1. Zr5Si2As in Fmmm, W substituting for Zr (4-fold site), 1 in 20: DFT (PBEsol) density of states N(E) averaged over approximately EF ± 0.4 eV 0.741 states/eV per atom
2. monoclinic Mg₃Zn₃S₅Se in Cm: DFT (PBEsol) E_f -1.09 eV/atom
3. tetragonal Fe₃PtNi₄ in I4/mmm, neutral V_Fe center (next to 4 Fe and 8 Ni), cell size N_atoms = 32: DFT (PBEsol) density of states N(E) averaged over approximately EF ± 0.4 eV 0.821 states/eV per atom, electron spin polarization in an energy window around EF -52.09 %, total spin magnetic moment of the cell 43.09 μ_B, largest local magnetic moment (spin contribution) 2.924 μ_B
4. orthorhombic SrMg₅Zn₂ in Immm, In_Mg center (10-fold site), 1 in every 15 substituted: DFT (r2SCAN) density of states N(E) averaged over approximately EF ± 0.4 eV 0.439 states/eV per atom
5. Mg2C in Fm-3m, (111) surface, 9.4 Å film: SCAN EA 2.21 eV
6. rhombohedral Na₂SrSnCl₆ in R3, neutral Sr_Na center (site 1 of 2), cell size N_atoms = 30: HISS calculated maximum gap around the Fermi energy 2.292 eV, calculated HOMO-LUMO gap 2.086 eV, total spin magnetic moment of the cell 1 μ_B, largest local magnetic moment (spin contribution) 0.402 μ_B
7. Pb7Se6Te in C2/m: MVS electron band mass 0.18 m₀
8. Hf₆Sb₂As, slab cut parallel to the (10-10) plane, ≈13-Å-thick layer, indices in the ordered crystal's lattice basis: DFT (LDA) work function Φ 3.83 eV
9. Ti3TaNb2GeSi2 in Amm2: LDA (VWN) (remark: doubtful: it includes the strain energy of another functional's geometry) formation energy referenced to the P-62m phases of Ti₃Nb₃GeSi₂ and Ti₃Ta₃GeSi₂ -0.221 meV per atom
10. hexagonal AuGa in P6₃/mmc, (11-20) face, film 5.8 angstroms in thickness: DFT (PBEsol) work function Φ 4.40 eV
11. monoclinic FeNiSe₄ in C2/m, ultrathin sheet, 1 monolayer: r2SCAN+rVV10 magnetic moment 0.30 μ_B/atom
12. WPd3 in I4/mmm: r2SCAN-L density of states N(E) averaged over approximately EF ± 0.2 eV 0.665 states/eV per atom, mean Fermi velocity ⟨vF⟩ 3.927 10⁵ m/s
13. monoclinic Pb₂SO₄F₂ in C2/c, (001) face, film 4.1 angstroms in thickness: hybrid DFT (HSE06) EA 1.47 eV
14. SnGeSTe in Pm, sheet, 2 layers: rVV10 (remark: doubtful: the gap is so narrow that the bands may be inverted) electron band mass 0.18 m₀
15. trirutile ZnTa₂O₆, Nb_Zn center, 1 in every 4 substituted: hybrid DFT (HSE06) (remark: doubtful: the cell isn't fully relaxed) calculated maximum gap around the Fermi energy 2.997 eV, calculated HOMO-LUMO gap 0.000 eV, total spin magnetic moment of the cell 2.75 μ_B, largest local magnetic moment (spin contribution) 1.220 μ_B [lab value: undoped ZnTa2O6 (Pbcn): band gap = 4.36 eV]
16. B19 TiPt: DFT (r2SCAN) unit cell dimension a 4.610 Å, b lattice parameter 2.761 Å, length of lattice vector c 4.855 Å, ρ 13.05 g cm⁻³, mean nearest-neighbour (NN) spacing 2.743 Å, mean interatomic distance between platinum and its 12 nearest neighbouring atoms 2.795 Å [lab value: a = 4.59 Å (powder, X-ray diffraction, on the paper's own axes)]
17. monoclinic Ba₂YInAg₂S₂Se₄ in C2/m: DFT (PBEsol) incompressibility 52 GPa
18. CsUAgSe3 in Cmcm, neutral U vacancy, 36-atom cell, from the pure elements: hybrid DFT (HSE06) (remark: doubtful: it includes the strain energy of another functional's geometry) energy of formation 7.11 eV
19. tetragonal Zr₂PdNiCu₂Ga₂ in P-4m2, neutral V_Cu center (14-fold site), vs. pure elements, 32 atoms/cell: r2SCAN+rVV10 energy of formation 0.24 eV
20. Pt3Al in Pm-3m, Ga substituting for Pt, 1 in 24: DFT (r2SCAN) unit cell dimension a 3.888 Å, mean distance between the dopant and its 12 nearest neighbours 2.738 Å, atomic volume change ΔΩ/Ω0 -0.117 %
21. cubic TaPtAl in F-43m, neutral Al_Pt center, vs. pure elements, 24 atoms/cell: optB86b-vdW (remark: doubtful: it includes the strain energy of another functional's geometry) energy of formation 4.97 eV
22. monoclinic Li₂MnF₅ in C2/c, neutral V_F center (next to 2 Li and 2 Mn), vs. pure elements, 32 atoms/cell: DFT (r2SCAN) energy of formation 4.46 eV
23. rhombohedral Ti₂WNb₂C₅ in R3m, neutral V_C center (next to 3 Nb and 3 Ti), vs. pure elements, 40 atoms/cell: hybrid DFT (HSE06) (remark: doubtful: it includes the strain energy of another functional's geometry) energy of formation 0.58 eV
24. Ti2IrSi2 in P4/mbm, Au substituting for Ir, 1 in 8: DFT (PBEsol) substitution energy 1.46 eV
25. triclinic In₆AlPSb₆ in P1: DFT (r2SCAN) unit cell dimension a 6.404 Å, b lattice parameter 7.841 Å, length of lattice vector c 10.12 Å
26. trigonal La₂Au₆Al in P-3m1, neutral Au_La center, cell size N_atoms = 27: r2SCAN+D3(BJ)-ATM density of states N(E) averaged over approximately EF ± 0.4 eV 0.358 states/eV per atom
27. tetragonal Ba₃InSe₄Cl in I4/mcm, neutral V_Ba center (9-fold site), cell size N_atoms = 36: DFT (r2SCAN) (remark: doubtful: the moment doesn't fit the electron count, so bands are partly filled on this k-mesh) total spin magnetic moment of the cell 1.257 μ_B, largest local magnetic moment (spin contribution) 0.123 μ_B
28. orthorhombic Hf₆ReW₂Pt₃ in Cmmm: PET-OMat-S (machine-learned potential) incompressibility 179 GPa
29. LaMnGe in P4/nmm, Ga substituting for Ge, 1 in 8: r2SCAN+rVV10 density of states N(E) averaged over approximately EF ± 0.4 eV 0.589 states/eV per atom, electron spin polarization in an energy window around EF -33.58 %, total spin magnetic moment of the cell 30.87 μ_B, largest local magnetic moment (spin contribution) 4.039 μ_B
30. R-phase BiFeO₃, Hf_Fe center, 1 in every 6 substituted: DFT (PBEsol) (remark: doubtful: the moment doesn't fit the electron count, so bands are partly filled on this k-mesh) total spin magnetic moment of the cell 4.546 μ_B, largest local magnetic moment (spin contribution) 3.611 μ_B
31. MgMnRhPt, slab cut parallel to the (110) plane, approximately 9 Å thick, with Li on the outermost Mg sites: DFT (PBEsol) calculated band gap 0.00 eV
32. cubic Fr₂NaFeCl₆ in Fm-3m, (110) face, film 7.3 angstroms in thickness: DFT (r2SCAN) EA 5.01 eV